{"formula": "half-Heusler ScPdSb", "xc": "DFT-PBEsol", "volume [Å³ per atom]": 21}
{"formula": "Heusler TiCu2In", "sg": "Fm-3m", "experimental value": "volume 15.05 Å³/atom (diffraction)", "xc": "DFT-PBEsol", "volume [Å³ per atom]": 15}
{"formula": "CsCl-type MgPd", "sg": "Pm-3m", "experimental value": "volume 15.19 Å³/atom (diffraction)", "xc": "RPBE", "volume [Å³ per atom]": 17}
{"formula": "Cu3Sn", "sg": "P63/mmc", "experimental value": "Cu3Sn (Cmcm): volume 14.29 Å³/atom (293 K, diffraction)", "xc": "DFT-PBEsol", "volume [Å³ per atom]": 14}
{"formula": "CO2-V", "experimental value": "CO2 (Pa-3): volume 14.82 Å³/atom (150 K, diffraction)", "xc": "DFT-PBEsol", "volume [Å³ per atom]": 8}
{"formula": "ScAu2", "sg": "I4/mmm", "xc": "DFT-PBE", "volume [Å³ per atom]": 19}
{"formula": "B2 CoAl", "sg": "Pm-3m", "case": "at a pressure of 15 GPa", "xc": "PW91", "volume [Å³ per atom]": 11}
{"formula": "AlB2", "sg": "P6/mmm", "xc": "DFT-PBE", "volume [Å³ per atom]": 9}
{"formula": "AlCu", "sg": "P63/mmc", "experimental value": "AlCu (C2/m): volume 14.03 Å³/atom (diffraction)", "xc": "EAM (force field)", "remark": "doubtful: it relaxed to a cell whose proportions differ from the given one's by over 8%", "volume [Å³ per atom]": 14}
{"formula": "ZrPtGe", "sg": "F-43m", "experimental value": "ZrPtGe (Pnma): volume 16.91 Å³/atom (295 K, diffraction)", "xc": "PET-OMAD-S (machine-learned potential)", "volume [Å³ per atom]": 19}
{"formula": "tetragonal SrMoO4", "experimental value": "volume 14.59 Å³/atom (diffraction)", "xc": "DFT (LDA)", "volume [Å³ per atom]": 14}
{"formula": "half-Heusler LiZnAs", "sg": "F-43m", "case": "-1% biaxial strain in the (001) plane", "xc": "PET-OMat-S+D3(BJ) (machine-learned potential)", "volume [Å³ per atom]": 16}
{"formula": "SrMg2N2", "sg": "P-3m1", "case": "(0001)-plane biaxial strain: -0.8%", "xc": "DFT-PBE", "remark": "doubtful: the cell isn't fully relaxed", "volume [Å³ per atom]": 15}
{"formula": "GeSi3", "sg": "P-4m2", "xc": "DFT-PBEsol", "volume [Å³ per atom]": 21}
{"formula": "wurtzite BP", "case": "at a pressure of 2 GPa", "experimental value": "BP (F-43m) at ambient pressure: volume 11.77 Å³/atom (diffraction)", "xc": "DFT (r2SCAN)", "volume [Å³ per atom]": 12}
{"formula": "W2Mo", "sg": "P-3m1", "xc": "DFT-PBE", "volume [Å³ per atom]": 16}